1. Si4C3Ge [Amm2]: r²SCAN density of states within about 0.4 eV of the Fermi level 0.098 states/eV per atom
2. WMoS4 [Cm, monoclinic], ultrathin sheet, 2-layer slab: HSE06@PBE (remark: doubtful) ionization potential 5.47 eV
3. Co4HfZrSi4 [Cmmm, orthorhombic]: GGA-PBE lattice constant a 5.283 Å, lattice constant b 9.637 Å, lattice constant c 5.282 Å
4. PdIn [P4/mmm], neutral Pd vacancy, under +1% of biaxial strain in the (001) plane, 32-atom cell: GGA-PBE mean outward shift of the defect site's first shell of neighbours -0.051 Å, largest shift of a host atom 0.052 Å
5. Co3ZnSi5 [P3m1, trigonal], (11-20) face, 5.7 Å slab: WC (remark: doubtful: it includes the strain energy of another functional's geometry) surface energy 1.90 J/m²
6. Ti3C2F [P-4m2, tetragonal]: GGA-PBEsol lattice constant a 2.902 Å, lattice constant c 8.006 Å
7. NbMoN2 [Pmm2, orthorhombic], Nb_Mo⁰ center, 32-atom supercell: GGA-PBE density of states within about 0.4 eV of the Fermi level 0.376 states/eV per atom
8. rutile ZnF2 [P42/mnm], (110) surface, 13.6 Å film: PBE+D3(BJ) calculated band gap 3.17 eV [expt.: bulk ZnF2 (P42/mnm): band gap = 7.0 eV]
9. strontium disilicide [P-3m1, trigonal]: PET-OMAD-S (machine-learned potential) elastic constant C44 46.61 GPa, Poisson's ratio (Hill average) 0.261, longitudinal speed of sound in a polycrystal 5.236 km/s, transverse speed of sound in a polycrystal 2.978 km/s, elastic Debye temperature 348.7 K [expt.: SrSi2 (P4332): Debye temperature = 380 K (polycrystal, from elastic constants, quoted from Hashimoto et al.)]
10. Sc4Ti3O12 [R-3, rhombohedral]: GGA-PBE volume 10.9 Å³ per atom
11. 3C-SiC [F-43m], (110) surface, 6.2 Å film, hydrogen-capped: PBEsol+D3 ionization potential 5.13 eV
12. GeSi3C3Sn [R3m, rhombohedral], (11-20) face, 6.7 Å slab: GGA-PBE electron affinity 4.20 eV